AgZn2 [P63/mmc] / DFT (r2SCAN) / atomic volume: 15.0 A^3/atom
WMoTe4 [Pm] / PBE+D3(BJ) / atomic volume: 24.5 A^3/atom
MoTiSi$_2$ [#11] / SevenNet-0 (machine-learned potential) / atomic volume: 14.4 A^3/atom
Si$_2$GeC [#115] / MS2 / atomic volume: 15.1 A^3/atom
CoW$_2$B$_2$ [#71] / PET-OMat-S (machine-learned potential) / atomic volume: 10.3 A^3/atom [expt.: volume = 10.26 Å³/atom (diffraction)]
Ga2AlInAsSb3 [Cm] / DFT-PBEsol / atomic volume: 28.5 A^3/atom
NiPtSi$_2$ [#31] / DFT-PBE / atomic volume: 13.9 A^3/atom
Gd$_8$O$_8$SeS$_3$ [#164] / SevenNet-l3i5 (machine-learned potential) / atomic volume: 17.6 A^3/atom
Mo$_4$S$_5$TeSe$_2$ [#6] / PET-MAD-S 1.6+D3(BJ) (machine-learned potential) / atomic volume: 19.5 A^3/atom
VSc$_2$N$_3$ [#164] / MACE-MPA-0 (machine-learned potential) / atomic volume: 10.4 A^3/atom
In$_3$Al$_5$P$_2$As$_2$Sb$_4$ [#8] / PET-OMat-S+D3(BJ) (machine-learned potential) / atomic volume: 27.0 A^3/atom
GeSi$_3$ [#44] / revPBE / atomic volume: 21.6 A^3/atom
Al$_5$GaInPAs$_6$ [#8] / DFT-PBE / atomic volume: 23.9 A^3/atom
GaAl$_2$In$_2$As$_4$Sb [#8] / DFT-PBEsol / atomic volume: 26.1 A^3/atom
Al$_4$Ga$_4$PNSb$_6$ [#121] / PET-OMAD-S (machine-learned potential) / atomic volume: 24.8 A^3/atom
GaAlP$_2$ [#115] / PBE+D3(BJ) / atomic volume: 20.5 A^3/atom
AlGa$_2$N$_3$ [#119] / PET-OMAD-S+D3(BJ) (machine-learned potential) / atomic volume: 10.9 A^3/atom
SbAsTa$_2$O$_8$ [#1] / MACE-MPA-0 (machine-learned potential) / atomic volume: 13.8 A^3/atom
GaAlSb$_2$ [#115] / MACE-MPA-0 (machine-learned potential) / atomic volume: 29.8 A^3/atom
Sn$_4$As$_3$ [#166] / DFT-PBEsol / atomic volume: 24.7 A^3/atom [expt.: volume = 24.76 Å³/atom (diffraction)]
NaCl-type ScP / MACE-MPA-0 (machine-learned potential) / atomic volume: 18.7 A^3/atom [expt.: volume = 18.74 Å³/atom (diffraction)]
L11 PtCu [R-3m] / DFT-PBEsol / atomic volume: 13.4 A^3/atom
ScF3 [Pm-3m] / PET-MAD-S 1.6 (machine-learned potential) / atomic volume: 16.4 A^3/atom [expt.: volume = 16.15 Å³/atom (300 K, diffraction)]
Cd4HgSSe4 [Cm] / PET-OMAD-S (machine-learned potential) / atomic volume: 27.6 A^3/atom